| Formula | Symmetry | System | Functional | Remark | Result | experimental value |
|---|---|---|---|---|---|---|
| Y5Sn3 | P63/mcm | - | DFT-LDA | - | formation energy -0.84 eV per atom | formation enthalpy = -582.4 kJ/mol (calorimetry) |
| Ba1 I4 O12 Pd1 | P1, No. 1 | - | PBE+D3 | - | calculated least direct gap 2.00 eV | band gap = 1.97 eV (UV-vis diffuse reflectance) |
| DyVO4 | I41/amd | on the r2SCAN structure | DD-RSH-CAM | 4f levels left out | calculated band gap 6.09 eV | band gap = 3.65 eV (powder, diffuse reflectance) |
| gallium(III) nitride (GaN) | - | - | rev-vdW-DF2 | - | calculated band gap 1.77 eV | band gap = 3.34 eV |